{"compound": "MgNiZn", "space_group": "Imma", "system": "at 12 GPa", "method": "LDA", "N(E) within ~0.2 eV of EF [states/eV per atom]": 0.399}
{"compound": "Na2TiMoO6", "space_group": "R3", "system": "+3% (0001) biaxial strain, out-of-plane dimension fixed", "method": "HSEsol", "theoretical smallest valence-to-conduction band gap at the same k-point [eV]": 3.379}
{"compound": "BPS4", "space_group": "I222", "system": "+3.6% biaxial strain in the (001) plane", "method": "rev-vdW-DF2", "cell volume per atom [Å3/atom]": 22.1, "lab value": "unstrained BPS4 (I222): volume = 22.15 Å³/atom (diffraction)"}
{"compound": "Ba2TaSnO6", "space_group": "P4/mmm", "method": "LAK", "remark": "doubtful: it includes the strain energy of another functional's geometry", "ΔEf [eV/atom]": -2.86}
{"compound": "Ti2CSi", "space_group": "Pmmn", "system": "P = 3 GPa", "method": "r2SCAN+SOC", "cell volume per atom [Å3/atom]": 13.0}
{"compound": "TiVCu2", "space_group": "Pmm2", "method": "r2SCAN", "N(E) within ~0.2 eV of EF [states/eV per atom]": 0.763, "average vF [10⁵ m/s]": 3.364}
{"compound": "CaF2-type PtGa2", "method": "PBEsol", "c44 [GPa]": 29.21}
{"compound": "SnHfS4", "space_group": "P-3m1", "system": "constrained to the SnPtS4 lattice", "method": "GW (G0W0 from PBEsol)", "theoretical Eg [eV]": 0.97}